According to PBEsol, Ca3Ga3Ge2H3Sn (R3) has a theoretical density of 4.622 g/cc, a nearest-neighbor distance averaged over all atoms of 2.093 Å, a cell parameter a of 7.239 Å, a c-axis lattice parameter of 14.16 Å, an average distance from Ge to its 3 nearest neighbors of 2.461 Å and an average distance from Sn to its 3 nearest neighbors of 2.621 Å.

At the PBEsol level, cesium peroxide (P63/mmc) shows a theoretical density of 5.101 g/cc, a nearest-neighbor distance averaged over all atoms of 2.276 Å, a cell parameter a of 4.765 Å, a c-axis lattice parameter of 9.859 Å and an average distance from the Cs site to its 6 nearest neighbors of 3.047 Å. As measured, CsO (Immm) has a density of 4.74 g/cm³ (powder, X-ray density).

At the PBEsol level, Al3NSb2 (I-4m2) shows a theoretical density of 4.500 g/cc, a nearest-neighbor distance averaged over all atoms of 2.325 Å, a cell parameter a of 3.940 Å, a c-axis lattice parameter of 16.09 Å and an average distance from the N site to its 4 nearest neighbors of 2.070 Å.

According to r2SCAN, HfMoWC2 (R3m) has a theoretical density of 12.67 g/cc, a nearest-neighbor distance averaged over all atoms of 2.153 Å, a cell parameter a of 3.155 Å, a c-axis lattice parameter of 21.99 Å and an average distance from the Mo site to its 6 nearest neighbors of 2.232 Å.

According to r2SCAN, HfSiC2 (R3m) has a theoretical density of 7.309 g/cc, a nearest-neighbor distance averaged over all atoms of 1.965 Å, a cell parameter a of 3.299 Å, a c-axis lattice parameter of 16.68 Å and an average distance from the Hf site to its 4 nearest neighbors of 2.126 Å.

According to PBEsol, zinc-blende silicon carbide (biaxially strained by -1.2% in the (001) plane) has a theoretical density of 3.273 g/cc, a nearest-neighbor distance averaged over all atoms of 1.876 Å, a shortest bond length from C to its first coordination sphere of 1.876 Å, a longest C bond length in the first coordination shell of 1.876 Å and an out-of-plane strain ε⊥ for the (001) orientation of 0.834 %. Experiment gives unstrained SiC (β, cubic, F-43m) a density of 3.21 g/cm³ (theoretical).

According to PBEsol, CaPb3S4 (calcium lead sulfide) (Pm-3m) has a theoretical density of 6.560 g/cc, a nearest-neighbor distance averaged over all atoms of 2.924 Å, a cell parameter a of 5.848 Å, an average distance from Ca to its 6 nearest neighbors of 2.924 Å and an average distance from Pb to its 6 nearest neighbors of 2.924 Å.

At the PBEsol level, intermetallic Ca3Cd2Hg (P-3m1) shows a theoretical density of 5.716 g/cc, a nearest-neighbor distance averaged over all atoms of 3.227 Å, a cell parameter a of 5.306 Å, a c-axis lattice parameter of 6.501 Å, an average distance from Hg to its 8 nearest neighbors of 3.237 Å and an average distance from Cd to its 8 nearest neighbors of 3.257 Å.

According to PBEsol, zirconium disilicide (Cmcm) has a theoretical density of 4.994 g/cc, a nearest-neighbor distance averaged over all atoms of 2.567 Å, a cell parameter a of 3.676 Å, a b-axis length of 14.58 Å, a c-axis lattice parameter of 3.659 Å and an average distance from the Zr site to its 10 nearest neighbors of 2.790 Å. When it is measured, the density is 4.88 g/cm³ (orthorhombic, theoretical density) and a = 3.706, b = 14.735, c = 3.672 Å (diffraction, on the paper's own axes).

According to PBEsol, CMoNbSi (P-6m2) has a theoretical density of 7.260 g/cc, a nearest-neighbor distance averaged over all atoms of 2.267 Å, a cell parameter a of 3.155 Å, a c-axis lattice parameter of 12.15 Å and an average distance from the Si site to its 12 nearest neighbors of 2.887 Å.

At the PBEsol level, intermetallic Ti2RuAl (P4/mmm) shows a theoretical density of 6.239 g/cc, a nearest-neighbor distance averaged over all atoms of 2.660 Å, a cell parameter a of 3.113 Å, a c-axis lattice parameter of 6.147 Å and an average distance from the Al site to its 8 nearest neighbors of 2.737 Å.

According to PBEsol, intermetallic NiAgRh2 (I4/mmm) has a theoretical density of 11.39 g/cc, a nearest-neighbor distance averaged over all atoms of 2.648 Å, a cell parameter a of 3.745 Å, a c-axis lattice parameter of 7.740 Å and an average distance from the Rh site to its 12 nearest neighbors of 2.678 Å.

At the PBEsol level, VNbC (vanadium niobium carbide) (P3m1) shows a theoretical density of 7.042 g/cc, a nearest-neighbor distance averaged over all atoms of 2.076 Å, a cell parameter a of 2.999 Å, a c-axis lattice parameter of 4.719 Å and an average distance from the V site to its 3 nearest neighbors of 2.030 Å.

According to r2SCAN, rock-salt lithium chloride (biaxially strained by -3% in the (110) plane) has a theoretical density of 2.228 g/cc, a nearest-neighbor distance averaged over all atoms of 2.469 Å, a shortest bond length from Cl to its first coordination sphere of 2.469 Å, a longest Cl bond length in the first coordination shell of 2.531 Å and an out-of-plane strain ε⊥ for the (110) orientation of 1.776 %. In the lab, unstrained LiCl (rock-salt, Fm-3m) shows a density of 2.07 g/cm³.

At the r2SCAN level, AlCNTi (P3m1) shows a theoretical density of 3.799 g/cc, a nearest-neighbor distance averaged over all atoms of 2.004 Å, a cell parameter a of 3.470 Å, a c-axis lattice parameter of 4.230 Å and an average distance from the Ti site to its 4 nearest neighbors of 2.018 Å.

At the PBEsol level, hcp zinc shows a theoretical density of 7.734 g/cc, a nearest-neighbor distance averaged over all atoms of 2.645 Å, a cell parameter a of 2.645 Å, a c-axis lattice parameter of 4.634 Å and an average distance from the Zn site to its 12 nearest neighbors of 2.710 Å. Experiment gives Zn (P63/mmc) a density of 7.14 g/cm³ (distorted hcp, 298 K) and a = 2.66, c = 4.94 Å (hexagonal).

At the PBEsol level, intermetallic RuAu (P-6m2) shows a theoretical density of 16.31 g/cc, a nearest-neighbor distance averaged over all atoms of 2.761 Å, a cell parameter a of 2.761 Å, a c-axis lattice parameter of 4.597 Å and an average distance from the Au site to its 12 nearest neighbors of 2.779 Å.

At the r2SCAN level, hexagonal lithium antimonide shows a theoretical density of 3.006 g/cc, a nearest-neighbor distance averaged over all atoms of 2.700 Å, a cell parameter a of 4.676 Å, a c-axis lattice parameter of 8.320 Å and an average distance from the Sb site to its 11 nearest neighbors of 2.894 Å. In the lab, it shows a density of 2.96 g/cm³ (hexagonal, calculated density) and a = 4.71, c = 8.326 Å (α).

According to PBEsol, sphalerite-type cadmium selenide has a theoretical density of 5.628 g/cc, a nearest-neighbor distance averaged over all atoms of 2.637 Å, a cell parameter a of 6.090 Å and an average distance from the Se site to its 4 nearest neighbors of 2.637 Å. Experimentally, CdSe (F-43m) has a density of 5.674 g/cm³ (sphalerite) and a = 6.05 Å (sphalerite, 298 K).

At the PBEsol level, BeTe (F-43m) (+0.8% biaxial strain in the (001) plane) shows a theoretical density of 5.098 g/cc, a nearest-neighbor distance averaged over all atoms of 2.436 Å, a shortest bond length from Te to its first coordination sphere of 2.436 Å, a longest Te bond length in the first coordination shell of 2.436 Å and an out-of-plane strain ε⊥ for the (001) orientation of -0.647 %. Measurements on unstrained BeTe (F-43m) find a density of 5.09 g/cm³.

At the PBEsol level, KNaTe (potassium sodium telluride) (P4/nmm) shows a theoretical density of 3.069 g/cc, a nearest-neighbor distance averaged over all atoms of 3.244 Å, a cell parameter a of 4.984 Å, a c-axis lattice parameter of 8.263 Å and an average distance from the Na site to its 4 nearest neighbors of 3.118 Å.

At the PBEsol level, YAg (R-3m) shows a theoretical density of 7.114 g/cc, a nearest-neighbor distance averaged over all atoms of 3.101 Å and an average distance from Ag to its 8 nearest neighbors of 3.101 Å.

According to r2SCAN, BrNaO3 (R3m) has a theoretical density of 3.190 g/cc, a cell parameter a of 5.667 Å, a c-axis lattice parameter of 8.471 Å and an average distance from the Na site to its 9 nearest neighbors of 2.848 Å. Measurements on BrNaO3 (cubic, P213) find a density of 3.339 g/cm³ (single crystal, 298 K).

At the PBEsol level, KF (Fm-3m) (-1.5% biaxial strain in the (001) plane) shows a theoretical density of 2.640 g/cc, a nearest-neighbor distance averaged over all atoms of 2.615 Å, a shortest bond length from F to its first coordination sphere of 2.615 Å, a longest F bond length in the first coordination shell of 2.672 Å and an out-of-plane strain ε⊥ for the (001) orientation of 0.635 %. Measurements on unstrained KF (cubic, Fm-3m) find a density of 2.48 g/cm³ (298 K).

At the PBEsol level, rock-salt tantalum carbide (biaxially strained by +1.6% in the (001) plane) shows a theoretical density of 14.26 g/cc, a nearest-neighbor distance averaged over all atoms of 2.208 Å, a shortest bond length from C to its first coordination sphere of 2.208 Å, a longest C bond length in the first coordination shell of 2.255 Å and an out-of-plane strain ε⊥ for the (001) orientation of -0.528 %. Experimentally, unstrained TaC (face-centred cubic, Fm-3m) has a density of 14.3 g/cm³.

At the PBEsol level, Cd3STe2 (I-4m2) shows a theoretical density of 5.606 g/cc, a nearest-neighbor distance averaged over all atoms of 2.685 Å, a cell parameter a of 4.451 Å, a c-axis lattice parameter of 18.67 Å and an average distance from the Cd site to its 4 nearest neighbors of 2.720 Å.

At the PBEsol level, intermetallic CdIn2 (Fm-3m) shows a theoretical density of 7.177 g/cc, a nearest-neighbor distance averaged over all atoms of 2.951 Å, a cell parameter a of 6.815 Å and an average distance from the Cd site to its 8 nearest neighbors of 2.951 Å.

According to PBEsol, BeWO4 (F-43m) has a theoretical density of 3.552 g/cc, a nearest-neighbor distance averaged over all atoms of 1.641 Å, a cell parameter a of 7.831 Å and an average distance from the W site to its 4 nearest neighbors of 1.777 Å.

According to PBEsol, zinc metagermanate (R-3c) has a theoretical density of 5.613 g/cc, a cell parameter a of 5.167 Å and a c-axis lattice parameter of 14.28 Å.

At the PBEsol level, aluminum antimonide (biaxially strained by -3% in the (110) plane) shows a theoretical density of 4.405 g/cc, a nearest-neighbor distance averaged over all atoms of 2.618 Å, a shortest bond length from Al to its first coordination sphere of 2.618 Å, a longest Al bond length in the first coordination shell of 2.648 Å and an out-of-plane strain ε⊥ for the (110) orientation of 2.195 %. As measured, unstrained AlSb (F-43m) has a density of 4.26 g/cm³ (300 K).

According to PBEsol, ThCr2Si2-type Co2ScSi2 has a theoretical density of 5.486 g/cc, a nearest-neighbor distance averaged over all atoms of 2.352 Å, a cell parameter a of 3.731 Å, a c-axis lattice parameter of 9.525 Å and an average distance from the Sc site to its 16 nearest neighbors of 2.958 Å.

According to PBEsol, NbWGe4 (niobium tungsten germanide) (P4/mmm) has a theoretical density of 10.20 g/cc, a nearest-neighbor distance averaged over all atoms of 2.713 Å, a cell parameter a of 3.330 Å, a c-axis lattice parameter of 8.327 Å and an average distance from the Nb site to its 10 nearest neighbors of 2.747 Å.